Calculated properties

Si2Sr (R-3m, rhombohedral) / GGA-PBEsol / formation energy -0.40 eV per atom; vs experiment: Si2Sr (I41/amd): formation enthalpy = -120.9 kJ/mol (298 K, Knudsen effusion mass spectrometry and weight loss)
Ti2W2CN (Imm2) / LDA / formation energy -0.70 eV per atom
K2MgSnTe4 (I-42m, tetragonal) / r²SCAN / formation energy -0.92 eV per atom
AlCaPdSi2 (I-4m2, tetragonal), +1.2% biaxial strain in the (100) plane / HSE / calculated VBM–CBM gap 0.00 eV
C2CdGaV4 (P-6m2, hexagonal) / r²SCAN / formation energy -0.50 eV per atom
Ag2CrInO4 (C2/m, monoclinic) / N12 (remark: not the ground state) / magnetic moment per atom 0.00 Bohr magnetons per atom
ordered Zr4Al0.5In0.5 (P4/m, tetragonal) / MACE-MPA-0 (machine-learned potential) / G_VRH 35.73 GPa / Hill Young's modulus EH 95.31 GPa / maximum zone-centre phonon frequency ω_max of the modelled cell 191.4 cm-1 / energy relative to the composition-weighted average of Zr4Al and Zr4In in their I4/m forms -5.725 meV atom⁻¹ / isotropic Poisson ratio (VRH) 0.334 / longitudinal sound speed in the polycrystalline material 4.655 km s⁻¹
Cu2GeHgS2Te2 (C2, monoclinic), +2% biaxial strain in the (010) plane / LDA / atomic volume 23.0 Å³ per atom